{"formula": "rhombohedral TlGaSeTe", "sg": "R3m, No. 160", "case": "atomically thin sheet, 1 monolayer", "xc": "SCAN", "calculated lowest direct bandgap [eV]": 1.510}
{"formula": "zinc-blende gallium mononitride", "case": "(110) facet, 9.7 Å thick", "xc": "PW91", "calculated lowest direct bandgap [eV]": 1.600, "lab value": "bulk GaN (cubic, F-43m): band gap 3.3 eV"}
{"formula": "rhombohedral AlBN₂", "sg": "R3m, No. 160", "case": "(11-20) facet, 11.4 Å thick", "xc": "r2SCAN meta-GGA", "remark": "doubtful: the cells may differ in a second way, such as a distortion that only some of them made, so their differences needn't come from the stated change", "calculated lowest direct bandgap [eV]": 3.195}
{"formula": "YZnAsO", "sg": "P4/nmm", "case": "(100) surface, 7.9 Å film", "xc": "HSE06@PBE", "calculated lowest direct bandgap [eV]": 1.608, "lab value": "bulk YZnAsO (P4/nmm): band gap 1.9 eV (optical)"}